Calculated properties

At the r2SCAN level, Pb₂(BO₃)Br (space group P321) shows a calculated direct band gap of 3.81 eV and a calculated band gap with SOC of 3.33 eV. Measurements on it find a band gap of 3.33 eV (UV absorption edge).

At the r2SCAN level, O3-NaRhO₂ shows a calculated direct band gap of 1.84 eV. When NaRhO2 (R-3m) is measured, the band gap is 1.8 eV (298 K, UV-vis diffuse reflectance).

According to r2SCAN+rVV10, BaLaCuSe₃ (space group Cmcm) has a calculated direct band gap of 1.63 eV.

According to r2SCAN, RuP3O9 (space group C2/c) has a calculated direct band gap of 0.87 eV.